DFT results

## Li$_2$AuSn intermetallic (space group F$\bar{4}$3m, no. 216), under 1.5 GPa
SCAN results
density of states within about 0.2 eV of the Fermi energy: 0.231 states/eV per atom
average Fermi velocity: 11.19 10⁵ m/s

## TiAu$_2$ intermetallic (space group I4/mmm, no. 139), +1.6% biaxial (001) strain at constant perpendicular cell length
DFT (PBEsol) results
mean nearest-neighbour distance: 2.807 Å
shortest Ti–X distance (X in the first shell): 2.823 Å
longest Ti bond length in the first coordination shell: 2.829 Å

## Zn$_3$PBi (space group Pmm2, no. 25), +0.8% (001) biaxial strain
MACE-MPA-0 (machine-learned potential) results
E(ε) − E(0): 0.349 meV atom⁻¹
half-trace of the in-plane stress tensor (compression negative): 0.307 GPa

## Sn$_3$SeO$_6$ (space group P$\bar{1}$, no. 2), +0.8% (001) biaxial strain
rev-vdW-DF2 results
E(ε) − E(0): 0.257 meV atom⁻¹
half-trace of the in-plane stress tensor (compression negative): 0.436 GPa

## BiSbSeTe$_2$, 2D sheet, +3% uniaxial strain along the shortest lattice vector, other dimensions fixed
HSE06@PBE results
theoretical E$_g$: 1.0 eV

## Ni$_2$SiGe (space group Pmc2$_1$, no. 26)
SevenNet-0 (machine-learned potential) results
G$_{VRH}$: 35.44 GPa
E$_{Hill}$: 98.48 GPa

## niobium molybdenum selenide (NbMoSe$_4$), 2D sheet
DFT (r2SCAN) results
density of states within about 0.2 eV of the Fermi energy: 0.565 states/eV per atom

## Hf$_2$SiGe (space group Pmmm, no. 47), constrained to the Ti$_2$SiGe lattice
DFT (PBE) results
density of states within about 0.2 eV of the Fermi energy: 0.346 states/eV per atom

## thallium iodide (space group Fm$\bar{3}$m, no. 225), +1% biaxial (001) strain at constant perpendicular cell length
DFT-LDA results
average high-frequency dielectric constant: 5.686
experiment: unstrained TlI (Cmcm): electronic permittivity 7.7 (square of refractive index, labelled sodium D line)

## silver iodide (space group F$\bar{4}$3m, no. 216), initialized as B3 (zinc blende)
DFT (PBEsol) results
relative energy vs. the wurtzite polymorph: -0.02 meV atom⁻¹

## rhombohedral Sb (space group R-3m)
DFT (PBE) results
mean atomic volume: 32 Å³/atom
experiment: volume 30.14 Å³/atom (diffraction)

## cadmium tetraphosphide (space group P4$_1$2$_1$2, no. 92)
DFT-LDA results
remark: doubtful: it includes the strain energy of another functional's geometry
enthalpy of formation: -0.1 eV/atom

## ScSiGeNbO$_8$ (space group I$\bar{4}$m2, no. 119)
SevenNet-l3i5 (machine-learned potential) results
softest optical mode frequency at q = 0 (negative if unstable): 118.3 cm^-1

## silicon carbide (space group Cm, no. 8), uniaxial strain ∥ [010]: -0.8%
DFT (PBEsol) results
mean atomic volume: 11 Å³/atom
experiment: unstrained SiC (R3m): volume 10.33 Å³/atom (diffraction)

## Zr$_3$GeO$_8$ (space group I$\bar{4}$2m, no. 121), +1.6% (001) biaxial strain
HSE06@PBE results
theoretical minimum vertical band gap: 5.942 eV

## barium zirconium niobium oxide (Ba$_2$ZrNbO$_6$) (space group Fm$\bar{3}$m, no. 225)
MACE-MPA-0 (machine-learned potential) results
softest optical mode frequency at q = 0 (negative if unstable): 92.85 cm^-1

## lanthanum disilicate (space group P2$_1$/m, no. 11), +0.5% (001) biaxial strain
DFT (PBEsol) results
softest optical mode frequency at q = 0 (negative if unstable): 59.51 cm^-1
average high-frequency dielectric constant: 3.380
n$_∞$ (orientational average): 1.838
experiment: unstrained La2Si2O7 (phase not stated): refractive index 1.752 (at 589 nm, least principal value)

## iron diselenide (space group Pa$\bar{3}$, no. 205)
revTPSS results
remark: doubtful: it includes the strain energy of another functional's geometry
relative energy vs. the Pnnm polymorph: 11.79 meV atom⁻¹

## copper aluminum gallium oxide (Cu$_2$AlGaO$_4$) (space group P$\bar{3}$m1, no. 164)
DFT (PBEsol) results
K$_0$: 174 GPa

## Sc2AgTiN4 (space group P-6m2), -1% biaxial strain in the (0001) plane
DFT (PBEsol) results
mean atomic volume: 13 Å³/atom

## KBaHfNbO6 (space group F-43m)
MACE-MPA-0 (machine-learned potential) results
G$_{VRH}$: 98.06 GPa
E$_{Hill}$: 244.8 GPa
second-order elastic constant C$_{11}$: 315.3 GPa
second-order elastic constant C$_{12}$: 85.08 GPa
second-order elastic constant C$_{44}$: 88.10 GPa
ν$_{VRH}$: 0.248

## TiNbMo$_2$ intermetallic (space group P2/m, no. 10)
SevenNet-l3i5 (machine-learned potential) results
remark: without LO-TO splitting
highest Γ-point phonon frequency: 250 cm^-1

## wolframite-type scandium tantalate (space group P2/c, no. 13), -1.5% (001) biaxial strain
DFT (PBEsol) results
softest optical mode frequency at q = 0 (negative if unstable): 113.8 cm^-1

## silver sodium oxide (AgNa$_7$O$_4$) (space group R$\bar{3}$m, no. 166)
HSE06+D3(BJ) results
theoretical E$_g$: 2.1 eV